{"compound": "Ca4Sn2N", "space_group": "I41/amd, #141", "system": "(001)-oriented surface, 21.5 Å thin film", "method": "r2SCAN", "computed band gap [eV]": 0.0}
{"compound": "CoCu2Al4", "space_group": "C2/m, #12", "system": "(110)-oriented surface, 7.9 Å thin film", "method": "HISS", "computed band gap [eV]": 0.0}
{"compound": "LaNiGe", "space_group": "P63/mmc, #194", "system": "(11-20)-oriented surface, 6.2 Å thin film", "method": "r²SCAN+rVV10", "computed band gap [eV]": 0.0}
{"compound": "CdNiF4", "system": "(010) slab, approximately 10 Å in thickness, {110}-oriented with respect to the parent tetragonal axes", "method": "HSE06", "computed band gap [eV]": 4.0}
{"compound": "NbReS4", "space_group": "P-1", "system": "sheet, 2 layers", "method": "rVV10", "computed band gap [eV]": 0.0, "observed": "NbReS4 (alloy, P-6m2): optical gap 1.03 eV (1 layer, FTIR absorption onset)"}
{"compound": "LiCe2O3H", "space_group": "Immm, #71", "system": "(100)-oriented surface, 6.9 Å thin film", "method": "HSE06", "remark": "doubtful", "computed band gap [eV]": 0.4}
{"compound": "La2Ni2Ag", "space_group": "P4/mbm", "method": "HSE06", "computed band gap [eV]": 0.0}
{"compound": "Ti2Co2Pd", "space_group": "P4/mbm", "method": "r2SCAN", "computed band gap [eV]": 0.0}